Benchmark for Pd5Ga3 (Pbam)

Volume: calculated: GGA-PBE 15.02 Å³/atom; GGA-PBEsol 14.3 Å³/atom; PET-OMat-S (machine-learned potential) 15.06 Å³/atom; r²SCAN 14.56 Å³/atom | lab: 14.35 Å³/atom (diffraction)